Q: What does DFT-r2SCAN give for hexagonal ordered Ge$_{0.5}$Si$_{0.5}$O$_2$ (P-6m2, hexagonal) (under an applied pressure of 4 GPa) (remark: doubtful)?
A: The hole conductivity effective mass (directional harmonic mean) is 1.835 m_0.

Task: estimate the r2SCAN+rVV10 result for trigonal TiReS$_2$Se$_2$ (P3m1, trigonal).
Answer: computed band gap 0.00 eV

Task: estimate the DFT-PBE result for TaW2Mo2 (Cm) (+1.12% shear strain between [010] and [100]).
Answer: electronic DOS in a window of about ±0.2 eV centered on the Fermi energy 0.424 states/eV per atom, energy relative to the unstrained structure 0.711 meV atom⁻¹ and shearing stress (τ) 1.244 GPa

Task: estimate the HSE06@PBE result for inverse spinel Mg$_2$SnO$_4$ (Imma, orthorhombic) (+4.5% shear deformation between [010] and [001]).
Answer: computed min. direct gap 4.127 eV

Q: What does DFT-PBEsol give for monoclinic ordered Pt$_2$Ge$_{0.5}$Si$_{0.5}$ (C2/m, monoclinic) (under an applied pressure of 1.5 GPa)?
A: The electronic DOS in a window of about ±0.2 eV centered on the Fermi energy is 0.250 states/eV per atom.

Task: estimate the PBE+D3(BJ) result for trigonal MoSTe (P3m1, trigonal) ((0001)-plane biaxial strain: +1%, cell clamped out of plane).
Answer: electronic DOS in a window of about ±0.4 eV centered on the Fermi energy 0.110 states/eV per atom, energy relative to the unstrained structure 2.443 meV atom⁻¹ and mean in-plane stress σ$_∥$ (positive = tensile) 2.080 GPa

Q: What does DFT-PBEsol give for cubic GeSe (Fm-3m, cubic) (with the lattice vectors of SnSe)?
A: The bulk elastic modulus is 26 GPa.
Experimentally, unstrained GeSe (Pnma) has a bulk modulus of 37.9 GPa.

Task: estimate the DFT-PBE result for hexagonal Cd$_2$Bi (P6$_3$/mmc, hexagonal) (under an applied pressure of 6 GPa).
Answer: V/N 24.1 A^3/atom

Task: estimate the DFT-PBE result for rhombohedral CaNiO$_2$ (R-3m, rhombohedral).
Answer: m$_e$* 1.40 m_0

Q: What does DFT-PBEsol give for η-Hf$_3$N$_2$ (R-3m, rhombohedral) (remark: doubtful: it includes the strain energy of another functional's geometry)?
A: The E$_{form}$ is -1.79 eV atom⁻¹.

Q: What does HSE06@PBE give for trigonal AlBN$_2$ (P3m1, trigonal)?
A: The computed min. direct gap is 6.510 eV.

Task: estimate the DFT-PBE result for tetragonal Pb$_2$SnZrO$_6$ (P4/mmm, tetragonal).
Answer: computed band gap 2.03 eV